First-principles data

With optB88-vdW, we obtain for a sheet of SnSSe (-2.4% uniaxial strain along a shortest lattice vector) a hole mass (harmonic mean over directions) of 0.345 m_e, an energy relative to the unstrained cell of 4.891 meV/atom and a uniaxial stress, positive in tension of -1.600 N/m.
With PET-OMat-S (machine-learned potential), we obtain for T2-Ta$_{5}$B$_{2}$Si in I4/mcm an energy of formation of -0.67 eV per atom.
With PBE+D3(BJ), we obtain for ordered MoSe$_{1.5}$Te$_{0.5}$ in P3m1 (ε_[0001] = -0.75%, uniaxial) a lattice constant a of 3.333 Å, a lattice constant c of 12.87 Å, a density of 7.461 g/cm³, a mean distance to the nearest neighbour of 2.562 Å, a shortest distance from Te to its first shell of neighbours of 2.702 Å and a longest distance from Te to its first shell of neighbours of 2.702 Å.
Calculations on SnSi$_{2}$ in Cm with DFT (PBE) (remark: doubtful) yield a density of states within about 0.4 eV of the Fermi level of 0.099 states/eV per atom.
Calculations on C16 Zr$_{2}$Ni in I4/mcm (under biaxial strain of +0.8% in the (001) plane) with DFT (PBE) yield a strain normal to the (001) plane of -0.846 %.
With PBE+D3(BJ), we obtain for zirconium diselenide in P$\bar{3}$m1 a density of 5.676 g/cm³, a mean distance to the nearest neighbour of 2.684 Å, a lattice constant a of 3.736 Å, a lattice constant c of 6.032 Å and a mean distance from the Zr site to its 6 nearest neighbours of 2.684 Å. In experiments on it, the density is 5.47 g/cm³ and a = 3.76, c = 6.15 Å (C6 (CdI2 type), 298 K, Zr-rich, Zr excess 0.05 to 0.08).
Calculations on ordered MgS$_{0.25}$Se$_{0.25}$Te$_{0.5}$ in Cm with PET-MAD-S 1.6 (machine-learned potential) yield a bulk modulus of 43 GPa.
Calculations on cubic lanthana with DFT (PBEsol) yield a volume of 18.0 Å³ per atom. In the lab, it shows a volume of 18.62 Å³/atom (diffraction).
Calculations on SbNbO$_{4}$ in I$\bar{4}$m2 with SevenNet-0 (machine-learned potential) yield a volume of 15.5 Å³ per atom. Experiment gives SbNbO4 (Pna21) a volume of 13.47 Å³/atom (diffraction).
With DFT (PBEsol), we obtain for Hf$_{2}$WTi$_{2}$C$_{5}$ in R3m (ε_[1$\bar{1}$00] = +2.25%, uniaxial) a mean transverse strain of -0.464 %.
Calculations on a sheet of VMo3SeTe7 with PBE+D3(BJ) yield an energy of formation of -0.22 eV per atom.
With rVV10, we obtain for TlFeO3 in R-3c, #167 (no spin) (remark: doubtful: it includes the strain energy of another functional's geometry) an energy relative to the ferromagnetic start of 382.9 meV per Fe atom.